Computed values

According to PBEsol, Cu2GeS3 (space group #36) has a heat of formation of -0.4 eV/atom. As measured, Cu2GeS3 (Cc) has a formation enthalpy of -213.7 kJ/mol (298 K, EMF with Cu4RbCl3I2 solid electrolyte).
According to PBEsol, intermetallic TaMo8 (space group #139) has a C33 of 486.0 GPa, a C44 of 105.7 GPa, a polycrystalline Poisson's ratio ν (Hill average) of 0.302, a longitudinal acoustic velocity (polycrystalline average) of 6.251 km s⁻¹, a speed of sound (shear waves, polycrystal) of 3.330 km s⁻¹ and a Debye temperature derived from elastic moduli of 443.8 K.
According to PBEsol, intermetallic MgTiOs2 (space group #65) has a N(E) within ~0.4 eV of E_F of 0.922 states/eV per atom, a polycrystalline shear modulus in the Voigt-Reuss-Hill approximation of 86.28 GPa, an isotropic Young's modulus in the Voigt–Reuss–Hill (VRH) scheme of 224.0 GPa, a polycrystalline Poisson's ratio ν (Hill average) of 0.298, a longitudinal acoustic velocity (polycrystalline average) of 4.838 km s⁻¹ and a speed of sound (shear waves, polycrystal) of 2.593 km s⁻¹.
At the r2SCAN level, lithium barium ruthenium oxide (LiBa2RuO6) (space group #225) shows a unit-cell edge length a of 8.061 angstrom, a volumetric mass density of 6.069 g/cm^3, an average nearest-neighbor distance of 2.105 angstrom and a minimum atomic pair distance r_min of 1.886 angstrom.
According to PBEsol+D3(BJ), NaBi2 (space group Fd-3m) (remark: doubtful) has a N(E) within ~0.4 eV of E_F of 0.567 states/eV per atom.
At the PET-OMAD-S (machine-learned potential) level, copper indium tin selenide (CuInSnSe4) (space group #74) shows a volume per atom of 24 Å³ per atom.
At the mTASK level, the (010) surface of WPt2 (space group Immm) (5.9 Å film) shows a workfunction of 4.4 eV.
According to r2SCAN+D4, the (100) surface of B5N4P (space group I-4) (6.0 Å film) has a CBM depth below vacuum of 3.9 eV.
At the HSE06+D3(BJ) level, Sb substituting for S (site 4 of 7) in NbW3S7Se (space group Cm) (1 in 14) (remark: doubtful: it includes the strain energy of another functional's geometry) shows a substitutional energy of 2.7 eV.
At the HSE06 level, intermetallic IrNi3 (space group #123) shows a calculated VBM–CBM gap of 0.0 eV.
According to r2SCAN, a neutral missing B atom (next to 3 N) in B5N3P2 (space group #44) (70-site supercell) has a maximum host-atom displacement Δr_max of 0.290 angstrom.
According to HSE06, intermetallic Ta5W5Mo2 (space group #12) has a N(E) within ~0.4 eV of E_F of 0.493 states/eV per atom.
According to PET-OMAD-S+D3(BJ) (machine-learned potential), gallium telluride (Ga2Te5) (space group #2) has a volume per atom of 28 Å³ per atom.
According to PET-OMAD-S (machine-learned potential), BaPtGaSnGe (space group Aem2) has a polycrystalline shear modulus in the Voigt-Reuss-Hill approximation of 32.74 GPa, an isotropic Young's modulus in the Voigt–Reuss–Hill (VRH) scheme of 85.23 GPa, a polycrystalline Poisson's ratio ν (Hill average) of 0.302, a longitudinal acoustic velocity (polycrystalline average) of 3.659 km s⁻¹, a speed of sound (shear waves, polycrystal) of 1.950 km s⁻¹ and a Debye temperature derived from elastic moduli of 228.4 K.
At the LDA level, minium (O4Pb3) (remark: doubtful: it includes the strain energy of another functional's geometry) shows a heat of formation of -1.3 eV/atom. Measurements on O4Pb3 (P42/mbc) find a formation enthalpy of -718.6 kJ/mol (298 K, Kubaschewski thermochemical tables).
At the r2SCAN0+SOC level, a neutral Sb-on-As antisite in AsGaInSb (space group #31) (32-site supercell) shows a calculated maximum bandgap in the neighbourhood of the Fermi energy of 0.775 eV and a calculated highest occupied to lowest unoccupied eigenvalue gap of 0.775 eV.
According to HSE06, RuRh4Pt7 (space group P-3m1) has a heat of formation of 0.0 eV/atom.
According to PET-OMat-S (machine-learned potential), a neutral C vacancy in V3C (space group Pmmn) (32-atom cell, C-rich) has a formation energy of 1.9 eV.
According to PBEsol, BaCu2P2 (space group I4/mmm) has a softest optical mode frequency at q = 0 (negative if unstable) of 79.56 1/cm.
According to LDA, the (100) surface of InGa2Al3P6 (space group C2) (17.6 Å film) has a calculated E_g (direct) of 1.144 eV.
According to HSE06, a neutral Sc-on-Cr antisite in intermetallic ScWCr4 (space group #216) (24-site supercell) has a N(E) within ~0.4 eV of E_F of 0.373 states/eV per atom.
At the HISS level, the (110) surface of Fe2CoPt3 (space group P2/m) (9.2 Å film) (remark: doubtful: it includes the strain energy of another functional's geometry) shows a specific surface energy of 1.8 J m⁻².
According to HISS, FH2K3 (100) (space group #71) (thickness t = 7.7 Å) has an ionization potential (IP) of 4.4 eV.
At the LDA level, the (110) surface of TaMoNiAl (space group F-43m) (10.8 Å film) (remark: doubtful: it includes the strain energy of another functional's geometry) shows a specific surface energy of 2.4 J m⁻².